Simulation summary

Formula	Space group	Case	Theory	Mean atomic volume [Å3/atom]	measured
TiZrSr2O6	Pm, no. 6	-	SevenNet-0 (machine-learned potential)	18.0	-
BiAlSr2O6	I4/m, no. 87	-	vdW-DF-cx	12.7	-
Sn2SiGe4C	Cm	-	r2SCAN	21.8	-
MgBa2SbO6	Fm-3m, no. 225	-	SevenNet-0 (machine-learned potential)	14.2	-
Mo2ZrTaP4	Pmm2, no. 25	-	PET-OMAD-S (machine-learned potential)	15.4	-
Al2RhPtIr2	P4mm, no. 99	-	PET-OMat-S (machine-learned potential)	14.2	-
MnInO3	P63/mmc, no. 194	pressurized to 3 GPa	r2SCAN	11.5	-
SrCs2H4	I4/mmm, no. 139	-	PBEsol	25.0	-
InCuPtTi	F-43m, no. 216	-	PBEsol	15.6	-
BiMoAs	Cmc21, no. 36	-	HSE06	20.3	-
ZnMoO4	I41/a	at 4 GPa	B1WC	10.4	ZnMoO4 (P-1) at ambient pressure: volume = 14.27 Å³/atom (diffraction)
CaNa2Cl4	Cmmm, no. 65	-	LAK	25.0	-
Sr4SbPBr2	I-4m2, no. 119	-	LDA	31.2	-
GaAlZn4La6	I4/mmm, no. 139	-	PBEsol	25.4	-
Mo3SnS7Te	P3m1	-	SCAN+rVV10	19.9	-
HgNi4Sb	C2/m, no. 12	-	HSE06	13.6	-
Cd3MgTe2S2	Fmm2, no. 42	-	r2SCAN	29.4	-
wurtzite SiC	-	under uniaxial strain of -0.5% in the [11-20] direction	Tersoff (force field)	10.0	unstrained SiC (P63mc): volume = 10.34 Å³/atom (diffraction)
Ni3Co2Ti3	P-62m, no. 189	-	r2SCAN	12.5	-
GaZr2P	R-3m, no. 166	-	r²SCAN+SOC	19.4	-
TaCaO3	R3c, no. 161	-	MACE-MPA-0 (machine-learned potential)	12.7	-
Tl2HSCl	P4mm, no. 99	-	r2SCAN	25.0	-
GaYF6	Fm-3m, no. 225	-	SevenNet-0 (machine-learned potential)	17.3	-
SiCl3	R-3	at 8 GPa	optPBE-vdW	21.4	-
ZnC4H4Se4	C2	-	r2SCAN	18.8	-
SbInO3	Pna21, no. 33	-	mBEEF	14.0	-
AgHg2GaS4	I-42m	-	r2SCAN	23.7	-
GaAl3C2O2	Fmm2, no. 42	under uniaxial strain of -1.6% in the [010] direction	HISS	11.1	-
GaLiNa2F6	Fm-3m, no. 225	-	rev-vdW-DF2	11.7	-
CrCuBaAs2	I-4m2, no. 119	-	r2SCAN	22.1	-
Sn2Na5	R-3m, no. 166	-	HSE06	27.3	-
Au2CeSi2	I4/mmm, no. 139	-	PET-OMat-S (machine-learned potential)	19.4	volume = 18.89 Å³/atom (diffraction)